Measurements on unstrained TiO2 (P42/mnm) find a volume of 10.39 Å³/atom (diffraction). We ran DFT (LDA) on TiO2-II (+1.6% uniaxial strain along [001]) and found that its volume is 10 Å³/atom.
When Ca3Gd2In2Sb6 (Pbam, no. 55) is calculated with PBE+U, the volume is 30 Å³/atom.
As measured, unstrained InAs (F-43m) has a volume of 27.79 Å³/atom (diffraction). When ZB InAs (-1% uniaxial strain along [111]) is calculated with DFT-PBEsol, the volume is 28 Å³/atom.
When RhCu2 (P-3m1) is calculated with DFT-PBEsol, the volume is 12 Å³/atom.
We ran DFT (r2SCAN) on GeSi3C3Sn (P3m1) (at 9 GPa) and found that its volume is 13 Å³/atom.
When PdPt3Te4 (Cm) (-1% biaxial strain in the (010) plane) is calculated with DFT (LDA), the volume is 22 Å³/atom.
When Sn2CGe (R3m, no. 160) is calculated with MACE-MPA-0 (machine-learned potential), the volume is 22 Å³/atom.
We ran DFT (r2SCAN) on Mn2FePtZn4 (Pmmm, no. 47) (+2% uniaxial strain along [100]) and found that its volume is 14 Å³/atom.
Measurements on unstrained NiO (Fm-3m) find a volume of 9.12 Å³/atom (diffraction). When NiO (R-3m, no. 166) (+2% biaxial strain in the (0001) plane) is calculated with DFT-PBEsol, the volume is 9 Å³/atom.
In the lab, Bi4Ti3O12 (Fmmm) shows a volume of 12.97 Å³/atom (diffraction). When tetragonal Bi4Ti3O12 (started as I4/mmm) is calculated with DFT-PBE, the volume is 13 Å³/atom.
As measured, MnCr2O4 (Fd-3m) has a volume of 10.72 Å³/atom (diffraction). When MnCr2O4 (Fd-3m) is calculated with SevenNet-0 (machine-learned potential), the volume is 11 Å³/atom.
When KBiZr2Se6 (P4/mmm) is calculated with DFT-PBE, the volume is 29 Å³/atom.
We ran DFT-PBE on Al3PAs2 (Imm2) and found that its volume is 23 Å³/atom.
When antiperovskite La3AlC is calculated with DFT-PBEsol, the volume is 28 Å³/atom.
We ran DFT-PBE on LaFe10Ga3C (Fmm2, no. 42) and found that its volume is 13 Å³/atom.
In experiments on HgTe (F-43m), the volume is 34.01 Å³/atom (diffraction). When HgTe (P6_3/mmc, no. 194) is calculated with DFT (LDA), the volume is 33 Å³/atom.